First-principles data

| Formula | Symmetry | System | Method | Remark | Result | lab value |
|---|---|---|---|---|---|---|
| BaSrHf2O6 | P4/mmm | - | DFT (PBEsol) | - | average high-frequency dielectric constant 4.581; n_avg (long-wavelength limit, mean over directions) 2.140; ne − no 0.001 | - |
| SrPbTi2O6 | Pmn21 | - | DFT (r2SCAN) | - | formation energy -3.00 eV per atom | - |
| PdP2 | C2/c | - | optB88-vdW | - | atomic volume 17.2 Å³ per atom | - |
| BiSbTe | P3m1 | - | optB88-vdW | doubtful: it includes the strain energy of another functional's geometry | formation energy -0.08 eV per atom | - |
| WGe2SiO8 | Immm | +1.2% biaxial strain in the (001) plane | DFT (LDA) | - | atomic volume 9.7 Å³ per atom | - |
| HfRuPtSi2 | I-4m2 | - | DFT (PBEsol) | - | atomic volume 15.2 Å³ per atom | - |
| MgZnO2 | P3m1 | at 5 GPa | PET-OMat-S (machine-learned potential) | - | atomic volume 11.9 Å³ per atom | - |
| Ca2HfZrO6 | I4/m | - | SevenNet-0 (machine-learned potential) | - | atomic volume 13.4 Å³ per atom | - |
| Bi2Sb2SeTe5 | R3m | - | SevenNet-0+D3(BJ) (machine-learned potential) | - | formation energy -0.23 eV per atom | - |
| Hf3ZrSSe7 | - | 2D sheet | DFT (PBEsol) | - | valence band maximum below the vacuum level 5.52 eV | - |
| InLiZnS2 | I-4m2 | - | DFT (PBEsol) | - | mh* (harmonic average over directions) 0.492 m_0 | - |
| cubic BaZrO3 | Pm-3m | +0.5% uniaxial strain along [111] | DFT (PBE) | - | energy difference ΔE with respect to the unstrained lattice 0.213 meV per atom; uniaxial stress σ (positive in tension) 1.065 GPa | - |
| Hg2SSe | P3m1 | -1% biaxial strain in the (0001) plane | WC | - | atomic volume 27.6 Å³ per atom | - |
| KMnBi | P4/nmm | - | DFT (PBEsol) | - | net magnetization 0.00 μ_B/atom | - |
| YScBN3 | I4mm | - | DFT (LDA) | - | atomic volume 11.3 Å³ per atom | - |
| AlB2-type HfB2 | P6/mmm | -3% uniaxial strain along [0001] | DFT (PBE) | - | frequency of the lowest Γ-point optical mode (negative values denote imaginary frequencies) 457.1 1/cm | - |
| TiTaAl4 | Amm2 | +1% biaxial strain in the (010) plane | DFT (PBE) | - | atomic volume 16.3 Å³ per atom | - |
| Na5PH2 | P4/mmm | - | PBE+D3(BJ) | - | cell parameter a 4.587 Å; unit-cell edge length c 7.871 Å; mass per unit volume 1.484 g cm⁻³; average nearest-neighbour interatomic distance 2.415 Å | - |
| cubic lead hafnate | - | - | rSCAN | - | atomic volume 13.9 Å³ per atom | PbHfO3 (Pbam): volume 14.12 Å³/atom (diffraction) |
| In3NSb2 | P3m1 | - | DFT (r2SCAN) | doubtful: it includes the strain energy of another functional's geometry | formation energy 0.15 eV per atom | - |
| elemental silver | Fm-3m | - | AM05 | - | density of states within about 0.2 eV of the Fermi energy 0.269 states/eV per atom; Fermi-surface average of vF 14.18 10⁵ m/s; unscreened plasma energy averaged over polarisation directions 9.056 eV; mean ρ0 × λ over crystal directions 8.712 10⁻¹⁶ Ω m² | plasma energy 9.1 eV (Drude model parameter) |
| Re2FeB2 | P4/mbm | - | DFT (PBEsol) | - | computed band-gap energy 0.00 eV | - |
| germanium monosulfide | - | 2D sheet, +1.5% uniaxial strain along a shortest lattice vector, other dimensions held | revPBE+SOC | - | electron affinity 3.20 eV | - |
| CdI2-type hafnium diselenide | - | - | vdW-DF-cx | - | K0 38 GPa | - |